First-principles data

1. CdAlIrS4 (Imma): PBE calculated band gap 1.26 eV
2. KInTe (P63/mmc), start: r²SCAN: GW (G0W0 from r2SCAN) calculated band gap 1.28 eV
3. Li2NiSb (F-43m): r²SCAN calculated band gap 0.00 eV
4. Na2AgBr3 (P4/nmm): HSE06 calculated band gap 2.78 eV
5. Heusler Li2CaSn: HSE06 calculated band gap 0.06 eV
6. B6P (R-3m): PBE calculated band gap 2.48 eV; vs experimental value: band gap 3.3 eV (300 K, indirect)
7. BeAl2O4 (Pnma): HSE06 calculated band gap 8.38 eV; vs experimental value: band gap 9.0 eV (single crystal, 300 K, estimate from VUV reflection and luminescence excitation spectra)
8. K2AgAsSe4 (I-42m): an optimally tuned hybrid with spin-orbit coupling calculated band gap 1.99 eV
9. Bi2TeSe2 (R-3m): HSE06 calculated band gap 0.36 eV; vs experimental value: Bi2TeSe2 (alloy, R-3m): band gap 0.25 eV (ARPES at 10-80 K)
10. K3VO4 (Pmn21): HSE06 calculated band gap 5.55 eV
11. NaLiB2O3F2 (R32): HSE06 calculated band gap 8.24 eV
12. BiGaO3 (R3c): HSE06+D3 calculated band gap 4.34 eV